DFT results

high-temperature tetragonal La₂NiO₄ by CHGNet 0.3.0 (machine-learned potential) -> volume per atom 14.5 Å3/atom [measured: volume 13.61 Å³/atom (diffraction)]
RbGaTe2 [P63/mmc] by PET-OMat-S (machine-learned potential) -> formation energy from the elements -0.46 eV per atom
Ti₂MoCN₂ [P-3m1], +0.8% [1-100] uniaxial strain by WC -> DOS within ~0.4 eV of E_F 0.408 states/eV per atom
CSi₂ [P3m1] by GFN1-xTB (tight binding) -> volume per atom 14.4 Å3/atom
ordered Ba₀.₅Sr₀.₅ZrO₃ [P4/mmm] by LAK -> volume per atom 14.9 Å3/atom
GeSiC2 [P-6m2], -0.5% uniaxial strain along [0001] by PBE+D3(BJ) -> calculated minimum direct band gap 1.524 eV
In₃GaBN₅ [R3m] by PBE -> theoretical density 6.215 g/cm3, average distance from each atom to its closest neighbor 1.948 Å, lattice parameter a 3.339 Å, c-axis length 41.09 Å, avg. NN distance at the B site (4 neighbors) 1.865 Å
ordered Cd₀.₅Hg₀.₅S [R3m] by PBE0@PBE -> calculated minimum direct band gap 1.656 eV
In2TeS [Fmmm], +0.5% biaxial strain in the (001) plane by MACE-MPA-0 (machine-learned potential) -> volume per atom 31.4 Å3/atom
Ba₂HfS₄ [I4/mmm] by PW91 -> calculated minimum direct band gap 1.009 eV
Hf₄AlN₃ [P6₃/mmc] by PBE -> formation energy from the elements -1.44 eV per atom
AlGaHfMoO₈ [Cm], (010) biaxial strain, ε = +1.2% by r2SCAN -> lattice parameter a 12.62 Å, cell length b 3.776 Å, c-axis length 6.570 Å, theoretical density 5.552 g/cm3, average distance from each atom to its closest neighbor 1.854 Å, minimum distance from Mo to its nearest neighbors 1.767 Å